Task: estimate the r²SCAN+rVV10 result for Ga4TeS3 (P3m1) (-2.25% biaxial strain in the (0001) plane).
Answer: computed minimum direct band gap 0.529 eV

Q: What does HSE06+D3 give for Sn3S2Se4 (P-3m1) (+3% biaxial strain in the (0001) plane)?
A: The computed minimum direct band gap is 1.619 eV, the strain energy per atom is 19.11 meV/atom and the average in-plane stress (tensile positive) is 3.745 GPa.

Task: estimate the revTPSS result for orthorhombic In$_5$P$_4$As (No. 44).
Answer: computed minimum direct band gap 0.470 eV

Task: estimate the r²SCAN+D3(BJ) result for monoclinic CdSbO$_2$F (No. 11) ((100)-plane biaxial strain: +1%).
Answer: computed minimum direct band gap 2.581 eV

Task: estimate the HSE06 result for tetragonal strontium barium sulfide (Sr$_4$BaS$_5$) (No. 139).
Answer: computed minimum direct band gap 3.330 eV, hole effective mass (harmonic mean over directions) 0.544 m0, G$_H$ 31.86 GPa, E$_{Hill}$ 78.70 GPa, c$_{11}$ 89.54 GPa and c$_{12}$ 39.45 GPa

Q: What does revPBE0+SOC give for rhombohedral In$_2$Al$_5$As$_4$Bi$_3$ (No. 160)?
A: The computed minimum direct band gap is 0.448 eV.

Task: estimate the HSE06 result for scheelite zirconium germanate ((001)-plane biaxial strain: -0.75%).
Answer: computed minimum direct band gap 6.108 eV, strain energy per atom 1.806 meV/atom and average in-plane stress (tensile positive) -3.747 GPa

Task: estimate the DD-RSH-CAM result for SrLa2SnO6 (R-3) (-1.5% uniaxial strain along [11-20]).
Answer: computed minimum direct band gap 7.167 eV

Task: estimate the N12-SX result for trigonal magnesium zinc oxide (Mg$_2$ZnO$_3$) (No. 156) (external pressure of 12 GPa).
Answer: computed minimum direct band gap 4.627 eV

Task: estimate the HSE06+D3(BJ) result for rhombohedral In$_2$Sb$_2$S$_3$Se$_3$ (No. 160).
Answer: computed minimum direct band gap 1.350 eV and hole effective mass (harmonic mean over directions) 0.694 m0

Task: estimate the DD-r²SCANH result for gamma-gallium selenide (No. 160) (-1% [1$\bar{1}$00] uniaxial strain).
Answer: computed minimum direct band gap 2.324 eV
In experiments on unstrained GaSe (R3m), the band gap is 2.1 eV (Photoluminescence).

Q: What does M06-SX give for KAgPo (P4/nmm)?
A: The computed minimum direct band gap is 0.738 eV.